DFT results

Q: What does r2SCAN+D4 give for C₄H₅N₃O₂ (space group #1)?
A: The cell volume per atom is 9 Å³ per atom.
As measured, it has a volume of 9.69 Å³/atom (105 K, diffraction).

Task: estimate the r2SCAN result for Ag₄Sn₃Se₈ (space group #166) (-2.4% biaxial strain in the (11-20) plane, other dimensions held).
Answer: DOS within ~0.4 eV of E_F 0.243 states/eV per atom, strain energy per atom 12.97 meV per atom and average in-plane stress (σ_xx + σ_yy)/2 (tensile > 0) -3.649 GPa

Task: estimate the AM05 result for V4C2SnPb (space group P-6m2).
Answer: calculated band gap E_g 0.0 eV

Task: estimate the r2SCAN result for Ni₃CuAl₆ (space group #156) (+0.75% shear strain between [1-100] and [0001]).
Answer: calculated band gap E_g 0.0 eV

Task: estimate the HSE06 result for SiTe (space group #36) (+1.5% uniaxial strain along [001]).
Answer: calculated minimum direct band gap 0.895 eV

Q: What does rigid-ion Morse (force field) give for BaAl₂ZrO₆ (space group #123) (remark: without LO-TO splitting)?
A: The ω_max(Γ) is 883 cm-1.

Task: estimate the HSE06@PBE result for WO₃ (space group #113) (+1.5% shear strain between [110] and [001]).
Answer: calculated minimum direct band gap 2.804 eV
As measured, unstrained WO3 (P21/c) has a smallest direct gap of 3.5 eV (direct optical gap, photoelectrochemical).

Q: What does PBEsol give for Ca₆Mg₂CN (space group #123) (at 1 GPa)?
A: The DOS within ~0.2 eV of E_F is 0.900 states/eV per atom.